With r2SCAN meta-GGA, we obtain for the neutral point defect Vac_C (site 4 of 4) in Si2C3 (I-4m2, No. 119) (50-atom supercell) a mean outward shift of the defect site's first shell of neighbours of -0.075 Å and a largest shift of a host atom of 0.223 Å.

With MACE-MPA-0 (machine-learned potential), we obtain for BiAsAl2O6 (Pm, No. 6) a volume of 12.0 Å³ per atom.

Calculations on a (11-20)-oriented wurtzite gallium antimonide surface (P6_3mc, No. 186) (10.8 Å slab) with DFT-LDA yield an electron affinity of 4.10 eV. Measurements on GaSb (zinc blende, F-43m) find an electron affinity of 4.06 eV.

Calculations on normal spinel magnesium orthostannate with DFT (PBE) yield a longitudinal speed of sound in a polycrystal of 6.974 km/s, a transverse speed of sound in a polycrystal of 3.769 km/s and an elastic Debye temperature of 552.5 K. Experiment gives Mg2SnO4 (Fd-3m) a longitudinal speed of sound of 6.83 km/s (spinel, polycrystal) and a transverse speed of sound of 3.91 km/s (spinel, polycrystal).

With rev-vdW-DF2, we obtain for Ge2SSe (Pmn2_1, No. 31) a shear modulus (Hill average) of 20.90 GPa, a Young's modulus (Hill average) of 50.74 GPa and a Poisson's ratio (Hill average) of 0.214.

Calculations on the neutral point defect F_i in cubic ceria (in the cerium-rich limit, using a cell of 24 atoms) with SevenNet-0 (machine-learned potential) yield a formation energy of -0.55 eV.

Calculations on a thin film exposing the (010) face of CaSb2 (calcium diantimonide) (~9 Å thick, outermost Ca replaced by Cd) with DFT (PBE) yield a work function of 4.22 eV.

Calculations on TiMo3N4 (P-3m1, No. 164) (with +2% equibiaxial strain applied parallel to (0001)) with LAK yield a density of states within about 0.4 eV of the Fermi level of 0.396 states/eV per atom.

Calculations on a (0001)-oriented alpha-gallium oxide surface (6.7 Å slab) with DFT (PBEsol) yield an electron affinity of 4.09 eV. Measurements on Ga2O3 (C2/m) find an electron affinity of 4 eV (approximate).

Calculations on the (010) face of HfTiO4 (hafnium titanate) (P2_1/c, No. 14) (9.5 Å slab) with r2SCAN meta-GGA (remark: doubtful: it includes the strain energy of another functional's geometry) yield a surface energy of 1.16 J/m².

Calculations on the point defect Cu_Li in beta-lithium aluminide (Fd-3m, No. 227) (substituted fraction x = 1/16) with DFT (PBE) yield a substitution energy of 0.37 eV.

Calculations on a (110)-oriented zinc-blende ZnSe surface (F-43m, No. 216) (12.0 Å slab) with HSE06@PBE yield an electron affinity of 3.60 eV. In experiments on it, the electron affinity is 4.12 eV ((110) face, photoemission ionisation energy minus band gap).

With DFT (PBEsol), we obtain for Ta substituting for W (site 1 of 2) in Ti3W3Ir2 (Pmm2) (8.33% Ta) a density of states within about 0.4 eV of the Fermi level of 0.710 states/eV per atom.

With DFT (PBE), we obtain for BiSbSeTe2 (Pm, No. 6) a formation energy of -0.23 eV per atom.

Calculations on the (110) surface of rock-salt MgS (Fm-3m) (5.5 Å film) with PBE+D3(BJ) (remark: doubtful: it includes the strain energy of another functional's geometry) yield a surface energy of 1.47 J/m².

Calculations on the (11-20) surface of Si2GeSn (R3m) (4.1 Å film, hydrogen-capped) with DFT (PBEsol) yield an ionization energy of 4.98 eV.

With DFT (PBE), we obtain for Sc4ZrTi2O12 (R-3, No. 148) a volume of 11.5 Å³ per atom.

Calculations on HfScSiGe (Pmn2_1, No. 31) with r2SCAN meta-GGA yield a density of states within about 0.4 eV of the Fermi level of 0.440 states/eV per atom.

With optB88-vdW, we obtain for NbP (niobium phosphide) (I4_1md, No. 109) (remark: doubtful: it includes the strain energy of another functional's geometry) a formation energy of -0.94 eV per atom.

With optB88-vdW, we obtain for a sheet of YZrCl2 (R3m) (1 layer) (remark: doubtful: it includes the strain energy of another functional's geometry) a formation energy of -1.49 eV per atom.

With r2SCAN+D4, we obtain for the neutral point defect Cd_Zn in Cd2MgZnS3Te (Pm, No. 6) (32-atom supercell) a calculated widest gap near the Fermi level of 1.564 eV and a calculated gap between filled and empty levels of 1.564 eV.

Calculations on Co2AgCu2 (C2/m) with RPBE yield a density of states within about 0.2 eV of the Fermi level of 0.941 states/eV per atom, a spin polarisation near the Fermi level of -67.51 % and a largest spin moment on one atom of 1.665 μB.

Calculations on a (11-20)-oriented InGaS3 surface (R3c, No. 161) (12.7 Å slab) with PET-OMAD-S (machine-learned potential) yield a surface energy of 0.20 J/m².

With PET-MAD-S 1.6 (machine-learned potential), we obtain for L10 AgPd a volume of 16.1 Å³ per atom.

Calculations on BaCdSbF (P4/nmm) with DFT (PBEsol) yield a calculated band gap of 0.25 eV.

Calculations on a (010)-oriented Zr2Ti2NbN5 surface (Immm, No. 71) (4.4 Å slab) with PET-OMAD-S (machine-learned potential) yield a surface energy of 1.25 J/m².

Calculations on a (001)-oriented Ti3CuAl2 surface (P2/m, No. 10) (13.6 Å slab) with DFT (PBEsol) yield a density of states within about 0.2 eV of the Fermi level of 0.999 states/eV per atom, a spin polarisation near the Fermi level of 1.73 % and a largest spin moment on one atom of 0.801 μB.

Calculations on a (11-20)-oriented Pb2SSe surface (R-3m, No. 166) (10.8 Å slab) with DFT (PBEsol) (remark: doubtful: it includes the strain energy of another functional's geometry) yield a surface energy of 0.53 J/m².

Calculations on the (010) surface of In3GaP4 (Cm) (10.2 Å film) with PBE+D3 yield a calculated smallest direct gap of 1.249 eV. Measurements on In0.75Ga0.25P (P63mc) find a band gap of 1.6 eV (nanostructure, 10 K, photoluminescence assigned to band-to-band emission).

With optB88-vdW, we obtain for a two-dimensional crystal of Bi2Se3 (bismuth selenide) a calculated band gap of 0.93 eV.

Calculations on NiIr (P4/mmm, No. 123) with DFT (PBE) yield a density of 16.33 g/cm³, a mean distance to the nearest neighbour of 2.602 Å, a mean distance from Ir to its 12 nearest neighbours of 2.624 Å and a mean distance from Ni to its 12 nearest neighbours of 2.624 Å.

With SevenNet-0 (machine-learned potential), we obtain for YScAlN3 (Imm2) a volume of 11.8 Å³ per atom.